crystal	space group	system	expt.	theory	remark	result
Zr4VGe3	I4/mcm	-	-	DFT-HSE06	-	average DOS within approximately ±0.4 eV of the Fermi level 0.485 states/eV per atom
Sc3HfCo4	Pmmm	spins alternating (010) planes	-	DFT-PBEsol	-	average volume per atom 15 Å^3/atom
Rh2AlIn	P-3m1	-	-	DFT (LDA)	doubtful: it includes the strain energy of another functional's geometry	heat of formation -0.7 eV per atom
ordered Zr0.5Ti0.5Hf2TaGe2	Pmm2, no. 25	-	-	MACE-MPA-0 (machine-learned potential)	-	polycrystalline shear modulus in the Voigt-Reuss-Hill approximation 47.60 GPa; modulus of elasticity (Hill average) 128.2 GPa; VRH Poisson's ratio 0.347; polycrystalline longitudinal elastic wave velocity vl 4.246 km s⁻¹; polycrystalline transverse sound velocity 2.056 km s⁻¹; Debye temperature from elastic constants 260.1 K
SnO	Pca21	-	SnO (P4/nmm): density = 6.45 g/cm³ (given as specific gravity)	r2SCAN+rVV10	-	a 5.338 Å; lattice parameter b 5.612 Å; c lattice constant 5.064 Å; density ρ 5.899 g/cc; mean nearest-neighbour distance 2.108 Å; minimum distance from O to its nearest neighbors 2.108 Å
Ni3AgIn2Bi	Cm, no. 8	-	-	MACE-MPA-0 (machine-learned potential)	-	average volume per atom 18 Å^3/atom
C10H10Cl4N2Pt	C2/m	-	-	r2SCAN+D3(BJ)	-	me* 2.74 m_e
Ti3MoAl2	P-3m1, no. 164	-	-	MS-PBEl	-	theoretical bandgap energy 0.0 eV
ordered PbZr0.5Ti0.5N2	P4mm, no. 99	cell parameters taken from Ba2ZrTiN4	-	LMBJ	-	directionally averaged hole effective mass (harmonic mean) 0.361 m_e
B1 KBr	-	-	band gap = 7.4 eV	DFT-r2SCAN	-	theoretical direct gap Eg,dir 5.100 eV
LaYbH2O4	Pm	-	-	DFT-PBEsol	4f levels left out	theoretical direct gap Eg,dir 3.877 eV
Ca2As2O7	P-1, no. 2	-	-	DFT-r2SCAN	-	heat of formation -2.3 eV per atom
C12H4N4S3	Pna2_1, no. 33	at 1.5 GPa	C12H4N4S3 (Pna21) at ambient pressure: volume = 12.41 Å³/atom (173 K, diffraction)	MACE-MPA-0+D3(BJ) (machine-learned potential)	-	average volume per atom 12 Å^3/atom
Ru4Rh3Co	Pm, no. 6	(001) plane strained biaxially by -0.8%	-	DFT-PBEsol	-	average volume per atom 13 Å^3/atom
SnTe2	P2_1/c, no. 14	-	-	rev-vdW-DF2	-	average DOS within approximately ±0.4 eV of the Fermi level 0.284 states/eV per atom
Ti12CO3N2	Cmm2, no. 35	-	-	DFT-r2SCAN	-	average DOS within approximately ±0.4 eV of the Fermi level 0.517 states/eV per atom
Ti3Sb	Pm-3n	-	-	DFT-r2SCAN	-	average DOS within approximately ±0.2 eV of the Fermi level 1.585 states/eV per atom
SiH4	I-43m, no. 217	-	-	r2SCAN+D3(BJ)	-	strong-absorption onset (α = 10 μm⁻¹) 7.343 eV; reflectivity at 589 nm 5.505 %; real refractive index (589 nm) 1.613; k (589 nm) 0.000; real refractive index (193 nm) 2.092; k (193 nm) 0.000
MnNi6Hg	P4/mmm, no. 123	-	-	DFT-PBEsol	-	net spin moment 0.7 μB per atom
hcp Li	P63/mmc	-	Li (Im-3m): Poisson's ratio = 0.381 (acoustic pulse-echo), longitudinal speed of sound = 5.48 km/s (polycrystal, 295 K, ultrasonic pulse-echo), transverse speed of sound = 2.8 km/s	DFT-PBEsol	-	average DOS within approximately ±0.2 eV of the Fermi level 0.491 states/eV per atom; avg. Fermi velocity vF 7.841 10⁵ m/s; E − E_bcc -0.87 meV atom⁻¹; VRH Poisson's ratio 0.352; polycrystalline longitudinal elastic wave velocity vl 5.868 km s⁻¹; polycrystalline transverse sound velocity 2.806 km s⁻¹
VHf2SeS5	Cm	at 2 GPa	-	DFT-HSE06	-	net spin moment 0.1 μB per atom
GeF4	Fdd2	-	-	HSE06+D3(BJ)	-	theoretical direct gap Eg,dir 7.924 eV
YCo2As2	I4/mmm, no. 139	-	-	PBEsol+DMFT	-	largest paramagnetic-state d-shell local moment at long times 0.423 Bohr magnetons; maximum instantaneous local moment of a d shell 1.398 Bohr magnetons; quasi-particle mass in units of the bare band mass 1.790
ZrIrNiSn	R3m, no. 160	+2.4% [11-20] uniaxial strain, lateral dimensions fixed	-	DFT-PBEsol	-	mean nearest-neighbour distance 2.710 Å; longest Zr–X distance (X = first-shell neighbor) 3.235 Å
VPt3Se6Te2	P3m1, no. 156	-1% [11-20] uniaxial strain	-	rev-vdW-DF2	doubtful: the cells may differ in a second way, such as a distortion that only some of them made, so their differences needn't come from the stated change	average DOS within approximately ±0.4 eV of the Fermi level 0.476 states/eV per atom
ordered AcSc2O4I0.5Br0.5	I4/mmm, no. 139	-	-	DFT-r2SCAN	-	me* 0.83 m_e
MgTiZnGa	Pmmm	-	-	DFT-r2SCAN	-	average volume per atom 16 Å^3/atom
NbW5Mo	Fmm2, no. 42	-	-	DFT-r2SCAN	-	longest W–X distance (X = first-shell neighbor) 3.239 Å
Zr4Mo3	C2/m, no. 12	-	-	DFT-PBEsol	-	average DOS within approximately ±0.2 eV of the Fermi level 1.180 states/eV per atom
Hf3Fe2Ni	P4/mmm	-	-	DFT-PBEsol	-	average DOS within approximately ±0.4 eV of the Fermi level 0.786 states/eV per atom
Mn4AlC2As	P-6m2, no. 187	ferromagnetically ordered	-	GAM	doubtful: it relaxed to a cell whose proportions differ from the given one's by over 8%	heat of formation 0.2 eV per atom
Cu6TiWSe8	F-43m, no. 216	-	-	DFT-PBEsol	-	average volume per atom 21 Å^3/atom